{"compound": "beta-Si3N4", "space_group": "#176", "system": "initial structure: P63", "method": "GGA-PBEsol", "mean electronic dielectric constant ε_∞": 4.329, "experimental value": "electronic permittivity = 4"}
{"compound": "monoclinic Hg2P3Cl", "space_group": "#15", "system": "under uniaxial strain of +1.6% in the [100] direction", "method": "GGA-PBEsol", "first-shell Hg bond distance (max.) [angstrom]": 2.472, "mean transverse normal strain [%]": -0.629}
{"compound": "tetragonal BaSrTi2O6", "space_group": "#107", "method": "PET-OMAD-S (machine-learned potential)", "average volume per atom [Å3/atom]": 12}
{"compound": "orthorhombic Ta2NbAl9", "space_group": "#69", "system": "under uniaxial strain of +1.6% in the [001] direction, other dimensions fixed", "method": "GGA-PBE", "mean NN distance [angstrom]": 2.728, "minimum first-shell coordination distance d_min of Ta [angstrom]": 2.728, "first-shell Ta bond distance (max.) [angstrom]": 2.899}
{"compound": "hexagonal Li3Sb", "space_group": "#194", "method": "GGA-PBE", "elastic stiffness c33 [GPa]": 73.42, "elastic stiffness c44 [GPa]": 15.89}
{"compound": "stannite-type Cu2HgSiTe4", "method": "DFT-LDA", "ΔE_f [eV/atom]": 0.0}
{"compound": "cubic Sn2HfZrO6", "space_group": "#225", "method": "GGA-PBE", "hole effective mass (harmonic mean over directions) [m0]": 0.390}
{"compound": "tetragonal BaCdAsF", "space_group": "#129", "system": "in the BaCdPF lattice", "method": "GGA-PBEsol", "lowest zone-center optical phonon frequency (negative if imaginary) [1/cm]": 66.43}
{"compound": "rhombohedral InAlO3", "space_group": "#155", "system": "(10-10) in-plane biaxial strain of +2%, no out-of-plane cell relaxation", "method": "PET-MAD-S 1.6 (machine-learned potential)", "E(ε) − E(0) [meV/atom]": 11.89, "average in-plane stress (σ_xx + σ_yy)/2 (tensile > 0) [GPa]": 8.571}
{"compound": "AuCu3-type ScIn3", "space_group": "Pm-3m", "method": "MACE-MPA-0 (machine-learned potential)", "average volume per atom [Å3/atom]": 23, "experimental value": "volume = 22.18 Å³/atom (diffraction)"}
{"compound": "orthorhombic K2MnS2", "space_group": "#72", "method": "PBE0", "remark": "not the ground state", "net spin moment [μB per atom]": 1.0}
{"compound": "zinc-blende GaAs", "space_group": "F-43m", "system": "-1% uniaxial strain along [111]", "method": "GGA-PBEsol", "remark": "without LO-TO splitting", "top zone-centre optical mode [1/cm]": 267, "experimental value": "unstrained GaAs (F-43m): highest zone-centre phonon = 267.5 cm⁻¹ (zone-centre TO phonon)"}